Relaxed structures from a DFT study of Au on C's site in Si2CN4 (Aea2)

They can include metastable forms and reference structures, such as a clean host or a free molecule. Learned potentials proposed many of the starting structures, and made any amorphous part.

A periodic cell (AuC11N48Si24, charge -1, atomic moments summing to 1.5 μB), relaxed in r2SCAN with forces of up to 0.18 eV/Å left:
84
Lattice="10.9346 0 0 5.4673 -6.963 -7.2743 5.4673 6.963 -7.2743" pbc="T T T"
C 16.418 0.028 -14.346
Au 10.532 -0.185 -13.958
N 13.557 1.319 -11.996
C 13.7 0.124 -11.935
N 13.848 -1.07 -11.818
C 19.031 -0.11 -11.728
N 18.919 1.104 -11.749
N 19.12 -1.309 -11.625
Si 10.488 -2.831 -9.758
Si 11.434 2.827 -9.778
Si 13.208 -4.157 -9.715
Si 7.747 -4.044 -9.749
Si 15.899 -2.732 -9.707
C 10.916 0.012 -9.681
N 10.904 1.22 -9.734
Si 16.962 2.873 -9.678
Si 8.75 4.209 -9.732
N 10.923 -1.193 -9.597
Si 14.175 4.111 -9.649
N 16.069 -1.087 -9.367
C 16.38 0.074 -9.398
N 16.667 1.244 -9.352
N 17.202 -3.575 -8.977
N 8.991 -3.122 -8.96
N 12.955 3.055 -8.983
N 10.261 3.822 -8.972
N 11.703 -3.775 -8.945
N 14.427 -3.227 -8.941
N 7.527 3.289 -8.948
N 15.694 3.757 -8.9
N 12.709 0.806 -7.39
Si 11.507 -4.147 -7.272
Si 6.131 -3.908 -7.305
Si 14.22 -2.905 -7.266
Si 8.887 -2.677 -7.309
Si 12.963 2.489 -7.333
Si 7.738 2.923 -7.285
Si 10.439 4.187 -7.294
C 13.239 -0.258 -7.178
Si 15.675 3.711 -7.178
N 5.859 -5.535 -7.053
N 8.659 -1.022 -7.13
C 8.474 0.166 -7.123
N 8.325 1.359 -7.065
N 10.934 5.787 -7.058
N 10.958 -5.728 -7.031
N 13.721 -1.332 -6.921
N 13.051 -3.943 -6.519
N 7.603 -3.489 -6.521
N 10.361 -3.096 -6.51
N 15.762 -3.083 -6.536
N 14.332 2.905 -6.466
N 6.214 3.079 -6.531
N 11.578 3.157 -6.532
N 8.894 3.968 -6.539
N 15.246 5.094 -6.295
Si 14.314 4.13 -5.044
Si 7.722 -4 -4.889
Si 4.923 -2.768 -4.859
Si 13.161 -4.244 -4.818
Si 10.469 -2.755 -4.819
Si 6.103 2.786 -4.837
Si 11.498 2.88 -4.829
Si 8.773 4.273 -4.847
C 5.544 0.002 -4.574
C 10.934 0.072 -4.551
N 5.126 -1.128 -4.543
N 10.867 -1.136 -4.527
N 5.973 1.126 -4.54
N 10.993 1.276 -4.51
N 11.652 -3.772 -4.085
N 6.205 -3.661 -4.138
N 3.442 -3.231 -4.109
N 8.943 -3.105 -4.07
N 13.033 3.175 -4.145
N 7.596 3.25 -4.1
N 4.814 3.639 -4.097
N 10.3 3.919 -4.116
N 2.933 -1.112 -2.262
C 8.171 -0.042 -2.185
C 2.762 0.084 -2.22
N 8.082 1.161 -2.225
N 8.239 -1.246 -2.094
N 2.59 1.275 -2.121

A periodic cell (AuC11N48Si24, charge +1), relaxed in r2SCAN with forces of up to 0.14 eV/Å left:
84
Lattice="10.9346 0 0 5.4673 -6.963 -7.2743 5.4673 6.963 -7.2743" pbc="T T T"
C 16.399 -0.001 -14.356
Au 10.942 -0.006 -14.016
N 19.249 -1.335 -12.068
N 13.569 1.336 -12.063
C 19.106 -0.141 -11.959
C 13.699 0.141 -11.958
N 13.811 -1.056 -11.823
N 18.979 1.054 -11.819
Si 10.461 -2.841 -9.759
Si 11.412 2.834 -9.758
Si 13.166 -4.187 -9.719
Si 7.67 -4.102 -9.66
Si 15.804 -2.727 -9.713
Si 16.997 2.746 -9.71
Si 14.194 4.109 -9.657
Si 8.708 4.192 -9.721
N 10.871 -1.209 -9.617
C 10.937 -0.004 -9.635
N 11.003 1.202 -9.617
N 15.89 -1.081 -9.375
C 16.397 0.01 -9.407
N 16.901 1.102 -9.359
N 11.655 -3.811 -8.963
N 8.956 -3.163 -8.97
N 12.916 3.157 -8.969
N 10.216 3.805 -8.964
N 17.139 -3.509 -8.948
N 14.37 -3.256 -8.932
N 7.496 3.276 -8.932
N 15.665 3.534 -8.943
Si 11.475 -4.19 -7.285
Si 6.081 -3.645 -7.27
Si 14.118 -2.873 -7.28
Si 8.899 -2.678 -7.317
Si 12.968 2.672 -7.317
Si 7.752 2.872 -7.287
Si 15.789 3.639 -7.262
Si 10.394 4.186 -7.287
N 8.718 -1.023 -7.196
C 8.539 0.162 -7.151
N 13.132 1.013 -7.214
C 13.331 -0.166 -7.136
N 8.421 1.355 -7.058
N 10.948 5.757 -7.057
N 10.914 -5.758 -7.049
N 13.466 -1.355 -7.01
N 5.784 -5.269 -6.861
N 5.17 5.254 -6.821
N 13.027 -3.982 -6.536
N 7.567 -3.398 -6.5
N 10.339 -3.139 -6.512
N 15.676 -2.918 -6.519
N 6.196 2.899 -6.519
N 11.531 3.139 -6.512
N 14.302 3.385 -6.499
N 8.842 3.977 -6.536
Si 7.696 -3.985 -4.878
Si 14.175 3.982 -4.881
Si 13.143 -4.279 -4.844
Si 4.871 -2.754 -4.807
Si 10.464 -2.806 -4.823
Si 6.068 2.744 -4.805
Si 11.401 2.812 -4.822
Si 8.723 4.28 -4.847
N 10.921 -1.204 -4.512
C 10.928 0.005 -4.543
N 10.934 1.214 -4.507
N 5.124 -1.152 -4.394
C 5.474 -0.003 -4.424
N 5.824 1.146 -4.37
N 11.623 -3.875 -4.108
N 6.156 -3.701 -4.144
N 3.389 -3.249 -4.102
N 8.919 -3.088 -4.074
N 12.948 3.092 -4.076
N 7.548 3.248 -4.101
N 4.78 3.693 -4.146
N 10.245 3.887 -4.11
N 2.897 -1.12 -2.262
N 8.064 1.132 -2.259
C 2.656 0.055 -2.151
C 8.277 -0.047 -2.146
N 8.511 -1.225 -1.97
N 2.392 1.226 -1.977

A periodic cell (AuC11N48Si24, charge -3), relaxed in r2SCAN with forces of up to 0.25 eV/Å left:
84
Lattice="10.9346 0 0 5.4673 -6.963 -7.2743 5.4673 6.963 -7.2743" pbc="T T T"
C 16.432 -0.027 -14.355
Au 20.905 0.216 -13.999
N 13.873 -1.157 -11.959
C 13.663 0.03 -11.946
N 13.451 1.216 -11.877
C 19.127 -0.046 -11.535
N 18.865 1.149 -11.508
N 19.319 -1.231 -11.428
Si 7.751 -4.003 -9.758
Si 11.486 2.822 -9.783
Si 13.244 -4.162 -9.726
Si 10.527 -2.824 -9.735
Si 15.925 -2.748 -9.746
N 10.934 1.216 -9.729
Si 16.974 2.891 -9.676
Si 14.191 4.08 -9.676
Si 8.795 4.221 -9.738
N 16.07 -1.059 -9.59
C 10.947 0.012 -9.616
N 10.938 -1.187 -9.469
C 16.353 0.102 -9.475
N 16.6 1.277 -9.316
N 17.245 -3.509 -8.954
N 14.48 -3.263 -8.989
N 9.03 -3.163 -8.95
N 13.016 3 -8.982
N 7.574 3.259 -8.975
N 10.308 3.811 -8.98
N 11.738 -3.792 -8.947
N 15.731 3.832 -8.93
N 12.907 0.701 -7.366
Si 11.558 -4.179 -7.271
Si 8.85 -2.805 -7.289
Si 13.112 2.372 -7.319
Si 7.74 2.872 -7.314
Si 10.516 4.107 -7.298
Si 5.998 -3.767 -7.235
Si 14.504 -3.268 -7.196
C 13.316 -0.457 -7.225
Si 15.666 3.864 -7.189
N 10.962 -5.782 -7.113
N 13.605 -1.609 -7.085
C 8.313 0.031 -7.102
N 8.167 1.228 -7.13
N 8.467 -1.167 -7.021
N 10.936 5.73 -6.996
N 15.63 -4.767 -6.939
N 7.611 -3.766 -6.56
N 11.672 3.073 -6.569
N 6.257 3.227 -6.556
N 8.976 3.811 -6.561
N 13.06 -4.046 -6.475
N 10.358 -3.16 -6.519
N 5.071 -2.415 -6.548
N 14.458 2.873 -6.452
N 15.103 5.225 -6.4
Si 14.392 4.253 -5.083
Si 7.701 -4.095 -4.88
Si 4.997 -2.595 -4.854
Si 6.104 2.851 -4.884
Si 11.593 2.863 -4.862
Si 8.822 4.175 -4.888
Si 13.208 -4.236 -4.785
Si 10.47 -2.792 -4.839
N 5.886 1.184 -4.701
N 10.77 -1.142 -4.589
C 10.977 0.05 -4.581
N 11.162 1.24 -4.504
C 5.537 0.065 -4.439
N 13.087 3.264 -4.158
N 10.348 3.855 -4.16
N 11.685 -3.732 -4.076
N 6.223 -3.627 -4.138
N 3.488 -3.154 -4.137
N 8.959 -3.201 -4.1
N 5.213 -1.059 -4.118
N 7.624 3.205 -4.125
N 4.877 3.732 -4.098
C 8.127 -0.076 -2.267
N 8.014 1.124 -2.291
N 8.185 -1.284 -2.235
N 2.929 -1.114 -2.171
C 2.748 0.086 -2.219
N 2.552 1.276 -2.207

A periodic cell (AuC11N48Si24, charge -2, atomic moments summing to 0.7 μB), relaxed in r2SCAN with forces of up to 0.30 eV/Å left:
84
Lattice="10.9346 0 0 5.4673 -6.963 -7.2743 5.4673 6.963 -7.2743" pbc="T T T"
C 16.391 0.035 -14.32
Au 10.569 -0.214 -14.004
C 13.67 0.103 -11.92
N 13.561 1.303 -11.937
N 13.793 -1.096 -11.827
N 18.88 1.155 -11.732
C 19.139 -0.032 -11.601
N 19.362 -1.196 -11.397
Si 7.742 -4 -9.783
Si 13.181 -4.172 -9.706
Si 10.471 -2.814 -9.734
Si 15.897 -2.754 -9.694
N 10.864 1.214 -9.678
Si 11.426 2.814 -9.748
Si 16.947 2.886 -9.667
Si 8.751 4.244 -9.726
C 10.911 0.008 -9.611
Si 14.157 4.093 -9.634
N 10.958 -1.195 -9.499
N 16.074 -1.095 -9.38
C 16.398 0.066 -9.405
N 16.705 1.233 -9.363
N 17.184 -3.632 -8.978
N 12.952 3.026 -8.959
N 10.259 3.832 -8.965
N 11.678 -3.784 -8.933
N 14.414 -3.247 -8.944
N 8.968 -3.105 -8.936
N 7.514 3.327 -8.949
N 15.669 3.743 -8.891
N 12.688 0.765 -7.356
N 6.259 -5.767 -7.275
Si 6.14 -4.114 -7.308
Si 11.478 -4.135 -7.257
Si 14.236 -2.939 -7.261
Si 8.834 -2.682 -7.281
Si 12.999 2.454 -7.294
Si 7.696 2.955 -7.284
Si 10.436 4.183 -7.286
C 13.271 -0.279 -7.172
Si 15.591 3.735 -7.153
N 8.579 -1.025 -7.075
C 8.387 0.164 -7.11
N 8.221 1.355 -7.092
N 10.928 -5.72 -7.008
N 10.908 5.792 -7.027
N 13.822 -1.329 -6.946
N 13.015 -3.91 -6.507
N 7.572 -3.524 -6.496
N 15.757 -3.233 -6.542
N 10.332 -3.078 -6.499
N 6.189 3.17 -6.518
N 11.586 3.155 -6.542
N 8.894 3.942 -6.528
N 14.383 2.759 -6.419
N 14.981 5.114 -6.402
Si 14.328 4.229 -5.04
Si 7.708 -4.02 -4.87
Si 4.934 -2.814 -4.89
Si 13.146 -4.207 -4.806
Si 10.441 -2.731 -4.808
Si 6.061 2.807 -4.842
Si 11.506 2.928 -4.837
Si 8.746 4.252 -4.839
N 5.209 -1.166 -4.665
C 5.541 -0.008 -4.649
N 5.893 1.141 -4.578
N 10.832 -1.104 -4.531
C 10.962 0.1 -4.546
N 11.089 1.299 -4.498
N 13.002 3.351 -4.156
N 6.191 -3.697 -4.113
N 11.636 -3.73 -4.072
N 3.436 -3.187 -4.109
N 8.924 -3.109 -4.061
N 7.574 3.222 -4.095
N 4.813 3.689 -4.081
N 10.273 3.912 -4.11
N 2.733 1.32 -2.422
C 2.839 0.127 -2.332
N 2.98 -1.075 -2.228
C 8.132 -0.059 -2.185
N 8.039 1.145 -2.205
N 8.192 -1.263 -2.129

A periodic cell (AuC11N48Si24, atomic moments summing to 0.8 μB), relaxed in r2SCAN with forces of up to 0.14 eV/Å left:
84
Lattice="10.9346 0 0 5.4673 -6.963 -7.2743 5.4673 6.963 -7.2743" pbc="T T T"
C 16.401 0.029 -14.338
Au 10.676 -0.161 -13.962
N 13.547 1.299 -11.999
C 13.69 0.105 -11.932
N 19.081 -1.319 -11.809
N 13.821 -1.091 -11.816
C 19.011 -0.113 -11.846
N 18.91 1.095 -11.812
Si 11.421 2.819 -9.772
Si 13.207 -4.163 -9.712
Si 7.733 -4.062 -9.741
Si 10.488 -2.846 -9.746
Si 15.877 -2.712 -9.723
C 10.915 0 -9.651
N 10.914 1.208 -9.675
Si 16.965 2.871 -9.689
Si 8.743 4.205 -9.736
N 10.909 -1.207 -9.594
Si 14.173 4.12 -9.649
N 16.036 -1.071 -9.386
C 16.362 0.085 -9.408
N 16.666 1.249 -9.352
N 17.194 -3.537 -8.985
N 8.984 -3.141 -8.962
N 12.946 3.071 -8.993
N 10.251 3.823 -8.975
N 11.7 -3.79 -8.946
N 14.419 -3.219 -8.944
N 7.522 3.286 -8.948
N 15.703 3.767 -8.905
Si 11.503 -4.152 -7.272
Si 6.138 -3.833 -7.32
Si 14.21 -2.893 -7.273
Si 8.886 -2.695 -7.309
N 12.843 0.877 -7.296
Si 12.936 2.559 -7.341
Si 7.746 2.89 -7.295
Si 10.411 4.192 -7.295
N 5.869 -5.503 -7.151
Si 15.741 3.729 -7.197
N 8.596 -1.055 -7.115
C 13.321 -0.216 -7.132
C 8.456 0.139 -7.128
N 8.348 1.336 -7.088
N 10.899 5.789 -7.053
N 10.963 -5.728 -7.014
N 13.752 -1.318 -6.915
N 13.047 -3.929 -6.527
N 7.603 -3.523 -6.516
N 10.357 -3.099 -6.513
N 15.752 -3.095 -6.534
N 6.21 3.01 -6.528
N 11.548 3.161 -6.531
N 14.282 3.157 -6.516
N 8.868 3.959 -6.542
N 15.533 5.122 -6.201
Si 14.305 4.11 -5
Si 7.719 -4.02 -4.873
Si 8.763 4.258 -4.851
Si 13.146 -4.234 -4.832
Si 4.917 -2.791 -4.849
Si 10.459 -2.751 -4.824
Si 6.104 2.752 -4.821
Si 11.488 2.873 -4.829
N 5.148 -1.161 -4.531
N 10.85 -1.136 -4.527
C 5.538 -0.024 -4.545
C 10.928 0.071 -4.547
N 5.934 1.111 -4.492
N 10.995 1.275 -4.499
N 11.643 -3.772 -4.093
N 6.19 -3.703 -4.143
N 3.433 -3.248 -4.11
N 8.933 -3.107 -4.067
N 7.592 3.23 -4.101
N 13.037 3.152 -4.139
N 4.811 3.626 -4.093
N 10.294 3.917 -4.123
N 2.921 -1.116 -2.278
C 8.192 -0.039 -2.155
C 2.727 0.075 -2.21
N 8.107 1.162 -2.208
N 2.522 1.259 -2.082
N 8.27 -1.242 -2.037

A periodic cell (AuC11N48Si24, atomic moments summing to 0.8 μB), relaxed in r2SCAN with forces of up to 0.22 eV/Å left:
84
Lattice="10.9346 0 0 5.4673 -6.963 -7.2743 5.4673 6.963 -7.2743" pbc="T T T"
C 16.401 0.004 -14.309
Au 10.919 0.052 -14.066
N 19.307 -1.201 -11.921
C 13.636 0.017 -11.909
C 19.16 -0.002 -11.908
N 13.485 1.215 -11.914
N 13.784 -1.178 -11.848
N 19.018 1.193 -11.84
Si 13.156 -4.187 -9.688
Si 7.649 -4.084 -9.698
Si 10.435 -2.826 -9.721
Si 15.807 -2.746 -9.739
Si 11.426 2.834 -9.722
Si 16.988 2.758 -9.735
Si 14.213 4.1 -9.689
Si 8.704 4.202 -9.686
N 10.773 -1.191 -9.472
N 15.9 -1.088 -9.476
C 10.931 0.004 -9.499
C 16.399 0.005 -9.499
N 16.895 1.101 -9.461
N 11.088 1.199 -9.466
N 17.128 -3.518 -8.964
N 8.928 -3.197 -8.962
N 12.932 3.205 -8.962
N 15.674 3.539 -8.96
N 10.218 3.8 -8.951
N 11.642 -3.793 -8.949
N 14.357 -3.212 -8.94
N 7.498 3.233 -8.934
Si 11.49 -4.149 -7.273
Si 5.943 -3.789 -7.291
Si 8.768 -2.815 -7.29
Si 14.145 -2.753 -7.291
Si 7.723 2.753 -7.291
Si 13.087 2.818 -7.292
Si 15.909 3.786 -7.283
Si 10.374 4.158 -7.275
N 13.482 -1.204 -7.185
N 8.383 1.208 -7.18
N 15.961 -5.183 -7.095
C 8.37 0.005 -7.136
C 13.494 -0.001 -7.137
N 11.104 -5.766 -6.999
N 8.38 -1.196 -7.041
N 13.479 1.2 -7.038
N 5.748 5.249 -6.958
N 10.762 5.775 -7.006
N 13.009 -3.8 -6.521
N 7.491 -3.704 -6.539
N 10.266 -3.183 -6.528
N 15.707 -2.766 -6.505
N 6.161 2.781 -6.515
N 11.593 3.189 -6.525
N 14.363 3.708 -6.537
N 8.85 3.814 -6.526
Si 13.151 -4.152 -4.852
Si 7.638 -4.117 -4.874
Si 10.399 -2.82 -4.851
Si 14.223 4.13 -4.873
Si 8.708 4.164 -4.855
Si 4.905 -2.721 -4.79
Si 6.024 2.736 -4.8
Si 11.458 2.828 -4.849
N 10.789 -1.194 -4.587
C 10.93 0.004 -4.61
N 11.071 1.203 -4.576
C 5.465 0.007 -4.309
N 5.617 1.198 -4.264
N 5.312 -1.183 -4.248
N 6.115 -3.776 -4.13
N 11.618 -3.809 -4.123
N 8.871 -3.164 -4.107
N 3.387 -3.137 -4.092
N 7.535 3.156 -4.092
N 12.986 3.182 -4.113
N 4.811 3.782 -4.13
N 10.24 3.82 -4.126
C 8.285 -0.039 -2.16
C 2.639 0.052 -2.155
N 8.021 1.136 -2.183
N 8.565 -1.213 -2.079
N 2.9 -1.125 -2.142
N 2.36 1.226 -2.102

A periodic cell (AuC11N48Si24, atomic moments summing to 0.8 μB), relaxed in r2SCAN with forces of up to 0.17 eV/Å left:
84
Lattice="10.9346 0 0 5.4673 -6.963 -7.2743 5.4673 6.963 -7.2743" pbc="T T T"
C 16.406 -0.02 -14.355
Au 10.934 -0.014 -13.906
N 19.241 -1.371 -12.028
N 13.566 1.34 -12.024
C 19.102 -0.176 -11.94
C 13.707 0.145 -11.943
N 13.848 -1.051 -11.818
N 18.958 1.02 -11.807
Si 10.465 -2.865 -9.766
Si 11.413 2.833 -9.769
Si 13.172 -4.198 -9.719
Si 7.675 -4.114 -9.655
Si 15.824 -2.762 -9.698
N 10.88 -1.223 -9.67
C 10.94 -0.016 -9.69
N 10.999 1.192 -9.682
Si 16.985 2.738 -9.7
Si 14.201 4.085 -9.657
Si 8.704 4.168 -9.719
N 15.92 -1.111 -9.374
C 16.407 -0.01 -9.406
N 16.893 1.09 -9.363
N 11.662 -3.824 -8.956
N 8.959 -3.16 -8.969
N 12.917 3.133 -8.972
N 10.211 3.783 -8.958
N 17.142 -3.56 -8.934
N 14.374 -3.27 -8.932
N 7.496 3.253 -8.931
N 15.666 3.531 -8.932
Si 11.489 -4.202 -7.279
Si 14.129 -2.884 -7.279
Si 8.909 -2.679 -7.314
Si 12.968 2.645 -7.32
Si 7.746 2.855 -7.282
Si 10.388 4.161 -7.281
Si 6.076 -3.713 -7.242
N 8.79 -1.017 -7.194
C 13.277 -0.2 -7.159
C 8.598 0.165 -7.163
N 13.088 0.981 -7.224
Si 15.798 3.679 -7.241
N 8.476 1.359 -7.087
N 10.933 5.739 -7.055
N 10.943 -5.778 -7.048
N 13.396 -1.393 -7.049
N 5.131 5.216 -6.659
N 5.804 -5.245 -6.647
N 13.041 -4.004 -6.53
N 7.579 -3.377 -6.504
N 10.348 -3.162 -6.508
N 15.683 -2.88 -6.534
N 6.194 2.849 -6.532
N 11.53 3.122 -6.506
N 14.296 3.339 -6.502
N 8.838 3.967 -6.532
Si 7.684 -3.981 -4.892
Si 14.19 3.949 -4.891
Si 13.15 -4.311 -4.84
Si 10.469 -2.83 -4.817
Si 4.86 -2.744 -4.821
Si 6.083 2.716 -4.821
Si 11.405 2.798 -4.814
Si 8.725 4.278 -4.843
N 10.93 -1.225 -4.513
C 10.937 -0.016 -4.542
N 10.944 1.193 -4.506
N 5.006 -1.122 -4.398
C 5.47 -0.012 -4.432
N 5.934 1.097 -4.386
N 11.63 -3.897 -4.105
N 6.168 -3.64 -4.129
N 3.393 -3.28 -4.099
N 8.925 -3.106 -4.075
N 12.95 3.075 -4.074
N 7.549 3.248 -4.097
N 4.775 3.614 -4.13
N 10.244 3.865 -4.101
N 8.079 1.124 -2.25
N 2.883 -1.152 -2.246
C 8.27 -0.062 -2.154
C 2.676 0.032 -2.15
N 8.468 -1.246 -2.002
N 2.462 1.214 -1.997

A periodic cell (AuC11N48Si24, charge -2, atomic moments summing to 0.8 μB), relaxed in r2SCAN with forces of up to 0.17 eV/Å left:
84
Lattice="10.9346 0 0 5.4673 -6.963 -7.2743 5.4673 6.963 -7.2743" pbc="T T T"
C 16.403 -0.012 -14.361
Au 10.931 -0.013 -13.502
C 19.012 -0.068 -11.778
C 13.792 0.046 -11.784
N 19.066 -1.271 -11.717
N 13.889 -1.162 -11.746
N 18.915 1.141 -11.738
N 13.737 1.25 -11.723
Si 13.166 -4.209 -9.751
Si 7.755 -4.064 -9.771
Si 10.476 -2.833 -9.787
Si 11.395 2.81 -9.787
Si 14.116 4.045 -9.77
Si 8.705 4.187 -9.75
Si 15.906 -2.849 -9.708
C 10.937 -0.012 -9.664
Si 16.898 2.828 -9.707
N 10.998 -1.219 -9.637
N 10.876 1.195 -9.643
N 16.202 -1.201 -9.394
C 16.401 -0.01 -9.427
N 16.6 1.182 -9.386
N 11.664 -3.82 -8.98
N 17.159 -3.784 -8.967
N 14.394 -3.274 -8.981
N 8.961 -3.072 -9
N 12.909 3.052 -9.001
N 7.475 3.255 -8.981
N 10.206 3.794 -8.981
N 15.646 3.764 -8.967
Si 12.961 2.554 -7.351
Si 11.475 -4.174 -7.302
Si 14.203 -2.954 -7.304
Si 8.912 -2.579 -7.35
N 8.98 -0.888 -7.306
N 12.886 0.862 -7.322
Si 7.666 2.933 -7.305
Si 10.397 4.148 -7.304
Si 6.206 -3.943 -7.243
C 13.327 -0.248 -7.18
C 8.541 0.224 -7.177
Si 15.66 3.922 -7.242
N 10.958 -5.77 -7.056
N 10.913 5.745 -7.065
N 13.72 -1.371 -6.994
N 8.145 1.348 -7.002
N 15.725 -3.165 -6.577
N 6.145 3.146 -6.577
N 13.016 -3.964 -6.548
N 7.592 -3.201 -6.535
N 10.342 -3.129 -6.55
N 11.531 3.105 -6.55
N 14.282 3.164 -6.532
N 8.856 3.939 -6.55
N 6.46 -5.312 -6.29
N 15.393 5.29 -6.298
Si 7.534 -4.246 -5.079
Si 14.337 4.227 -5.083
Si 4.894 -2.815 -4.895
Si 6.041 2.797 -4.895
Si 13.11 -4.221 -4.842
Si 10.351 -2.84 -4.843
Si 11.52 2.818 -4.843
Si 8.761 4.198 -4.844
C 5.467 -0.009 -4.669
N 5.117 -1.16 -4.643
C 10.936 -0.011 -4.573
N 5.816 1.143 -4.636
N 10.745 -1.204 -4.542
N 11.125 1.182 -4.538
N 8.835 -3.222 -4.159
N 13.035 3.203 -4.159
N 11.591 -3.812 -4.115
N 6.141 -3.689 -4.125
N 3.382 -3.201 -4.14
N 7.553 3.181 -4.14
N 4.794 3.671 -4.125
N 10.278 3.79 -4.117
N 8.043 1.116 -2.251
N 8.194 -1.294 -2.193
N 2.898 -1.136 -2.242
C 8.126 -0.092 -2.249
C 2.811 0.071 -2.245
N 2.739 1.273 -2.194

A periodic cell (AuC11N48Si24, charge -3), relaxed in r2SCAN with forces of up to 0.29 eV/Å left:
84
Lattice="10.9346 0 0 5.4673 -6.963 -7.2743 5.4673 6.963 -7.2743" pbc="T T T"
C 16.388 -0.01 -14.339
Au 10.917 0.004 -13.552
N 13.923 -1.174 -11.747
N 18.892 1.181 -11.711
C 13.708 0.017 -11.647
C 19.06 -0.02 -11.646
N 19.188 -1.207 -11.482
N 13.539 1.195 -11.46
Si 7.738 -4.016 -9.77
Si 10.455 -2.809 -9.767
Si 11.382 2.81 -9.772
Si 14.098 4.014 -9.775
Si 13.139 -4.22 -9.737
Si 15.883 -2.85 -9.686
Si 16.887 2.847 -9.684
Si 8.699 4.218 -9.735
N 11.016 -1.207 -9.585
C 10.924 -0.001 -9.619
N 10.831 1.204 -9.59
N 16.145 -1.185 -9.396
C 16.38 0.001 -9.426
N 16.613 1.187 -9.386
N 11.638 -3.819 -8.968
N 17.146 -3.766 -8.955
N 14.368 -3.287 -8.967
N 8.946 -3.057 -8.97
N 12.888 3.064 -8.971
N 7.467 3.287 -8.966
N 10.198 3.809 -8.966
N 15.625 3.773 -8.959
Si 11.444 -4.164 -7.289
Si 14.185 -2.962 -7.289
Si 8.861 -2.554 -7.318
N 9.021 -0.854 -7.312
N 12.853 0.852 -7.341
Si 12.984 2.551 -7.323
Si 7.643 2.95 -7.289
Si 10.396 4.144 -7.288
Si 6.215 -3.943 -7.218
C 13.306 -0.252 -7.188
C 8.531 0.238 -7.184
Si 15.62 3.951 -7.22
N 10.934 -5.767 -7.039
N 13.712 -1.369 -6.993
N 8.079 1.342 -7.013
N 10.905 5.747 -7.037
N 15.693 -3.203 -6.558
N 6.139 3.207 -6.557
N 12.983 -3.953 -6.534
N 7.518 -3.077 -6.477
N 10.303 -3.13 -6.539
N 11.538 3.108 -6.539
N 14.32 3.08 -6.477
N 8.859 3.923 -6.535
N 15.196 5.321 -6.351
N 6.64 -5.312 -6.349
Si 7.484 -4.318 -5.083
Si 14.347 4.318 -5.087
Si 4.881 -2.813 -4.89
Si 6.018 2.824 -4.886
Si 13.094 -4.193 -4.825
Si 10.326 -2.848 -4.837
Si 11.516 2.828 -4.834
Si 8.751 4.187 -4.829
N 5.137 -1.154 -4.668
C 5.449 0.007 -4.676
C 10.92 -0.011 -4.566
N 5.76 1.169 -4.628
N 10.674 -1.195 -4.532
N 11.163 1.174 -4.537
N 8.838 -3.301 -4.154
N 13.006 3.279 -4.153
N 11.58 -3.785 -4.092
N 6.106 -3.7 -4.114
N 3.358 -3.158 -4.127
N 7.541 3.17 -4.125
N 4.794 3.717 -4.113
N 10.26 3.767 -4.092
N 8.175 -1.306 -2.295
C 8.099 -0.106 -2.277
C 2.805 0.106 -2.259
N 2.716 1.305 -2.26
N 2.917 -1.101 -2.218
N 8 1.102 -2.22

A periodic cell (AuC11N48Si24, charge -2, atomic moments summing to 0.8 μB), relaxed in r2SCAN with forces of up to 0.20 eV/Å left:
84
Lattice="10.9346 0 0 5.4673 -6.963 -7.2743 5.4673 6.963 -7.2743" pbc="T T T"
C 16.388 -0.007 -14.343
Au 10.919 -0.002 -13.491
C 19.003 -0.055 -11.758
C 13.765 0.052 -11.751
N 19.066 -1.258 -11.685
N 13.898 -1.152 -11.742
N 18.897 1.152 -11.729
N 13.678 1.252 -11.661
Si 7.739 -4.053 -9.753
Si 10.461 -2.822 -9.769
Si 11.375 2.821 -9.77
Si 14.098 4.051 -9.755
Si 13.15 -4.199 -9.735
Si 15.891 -2.843 -9.693
Si 16.878 2.837 -9.691
Si 8.685 4.198 -9.734
N 10.987 -1.208 -9.623
C 10.921 -0.001 -9.646
N 10.854 1.206 -9.621
N 16.187 -1.194 -9.386
C 16.384 -0.002 -9.417
N 16.582 1.189 -9.374
N 11.647 -3.813 -8.964
N 14.377 -3.264 -8.966
N 8.946 -3.061 -8.982
N 12.889 3.066 -8.983
N 7.456 3.264 -8.966
N 10.186 3.805 -8.964
N 17.144 -3.775 -8.948
N 15.626 3.772 -8.949
Si 11.459 -4.166 -7.286
Si 14.187 -2.944 -7.289
Si 8.894 -2.57 -7.331
N 8.971 -0.879 -7.286
N 12.881 0.874 -7.311
Si 12.944 2.566 -7.335
Si 7.647 2.939 -7.29
Si 10.379 4.154 -7.287
Si 6.192 -3.933 -7.224
C 13.315 -0.238 -7.167
C 8.524 0.231 -7.162
Si 15.643 3.93 -7.225
N 10.948 -5.764 -7.039
N 13.704 -1.362 -6.978
N 8.121 1.352 -6.991
N 10.894 5.751 -7.044
N 15.708 -3.154 -6.56
N 6.127 3.154 -6.56
N 12.999 -3.952 -6.533
N 7.575 -3.186 -6.515
N 10.324 -3.125 -6.533
N 11.513 3.11 -6.533
N 14.261 3.182 -6.515
N 8.839 3.941 -6.534
N 6.452 -5.302 -6.276
N 15.383 5.3 -6.279
Si 7.509 -4.241 -5.059
Si 14.323 4.237 -5.062
Si 4.874 -2.803 -4.878
Si 6.025 2.807 -4.878
Si 13.092 -4.208 -4.827
Si 10.331 -2.835 -4.828
Si 11.507 2.822 -4.827
Si 8.747 4.203 -4.83
C 5.451 0.002 -4.653
N 5.097 -1.148 -4.629
C 10.922 -0.007 -4.557
N 5.803 1.153 -4.617
N 10.708 -1.196 -4.526
N 11.136 1.182 -4.522
N 11.574 -3.802 -4.099
N 6.119 -3.678 -4.108
N 3.362 -3.188 -4.124
N 8.817 -3.223 -4.143
N 7.536 3.194 -4.123
N 13.019 3.216 -4.142
N 4.78 3.682 -4.108
N 10.261 3.787 -4.099
N 8.179 -1.285 -2.181
N 2.876 -1.125 -2.228
C 8.112 -0.083 -2.239
C 2.794 0.083 -2.23
N 8.031 1.125 -2.242
N 2.727 1.285 -2.178
